Calculated properties

We ran GGA-PBEsol on tetragonal NiRhAl2 (P4/mmm) (remark: without LO-TO splitting) and found that its top optical phonon is 402 cm-1.

When MnFe2PtNi8 (Pmm2) is calculated with PET-OMat-S (machine-learned potential) (remark: without LO-TO splitting), the top optical phonon is 273 cm-1.

We ran GGA-PBEsol on Ga2AlN3 (Immm) (-1% uniaxial strain along [100]) (remark: without LO-TO splitting) and found that its top optical phonon is 615 cm-1.

We ran MACE-MPA-0 (machine-learned potential) on orthorhombic Sc3InO4Se2 (Amm2) (remark: without LO-TO splitting) and found that its top optical phonon is 645 cm-1.

We ran PBE+D3 on tetragonal ordered Cs0.5Rb0.5F (P4/mmm) (remark: without LO-TO splitting) and found that its top optical phonon is 168 cm-1.

When gray antimony (Sb) is calculated with SevenNet-l3i5 (machine-learned potential) (remark: without LO-TO splitting), the top optical phonon is 150 cm-1. As measured, it has a highest zone-centre phonon of 149.2 cm⁻¹ (rhombohedral beta-phase (grey arsenic type), Raman spectroscopy).

When rhombohedral LiGaTe2 (R3m) (on the lattice of LiInTe2) is calculated with GGA-PBE (remark: without LO-TO splitting), the top optical phonon is 307 cm-1. Experiment gives unstrained LiGaTe2 (I-42d) a highest zone-centre phonon of 340 cm⁻¹ (Raman and infrared spectra).

We ran LDA on zinc-blende HgTe (remark: without LO-TO splitting) and found that its top optical phonon is 119 cm-1. Experimentally, HgTe (zinc blende, F-43m) has a highest zone-centre phonon of 116 cm⁻¹ (film, 1.5 K, resonant Raman scattering).

We ran GGA-PBE on Pd3Li (Pm-3m) (remark: without LO-TO splitting) and found that its top optical phonon is 340 cm-1.

We ran GGA-PBEsol on an atomically thin sheet of VO2 (on the lattice of NbO2) (remark: without LO-TO splitting) and found that its top optical phonon is 707 cm-1.

We ran GGA-PBE on rorisite (CaFCl) (+3.6% biaxial strain in the (100) plane) (remark: without LO-TO splitting) and found that its top optical phonon is 325 cm-1.

We ran GGA-PBEsol on CdHgTe2 (P3m1) (remark: without LO-TO splitting) and found that its top optical phonon is 143 cm-1.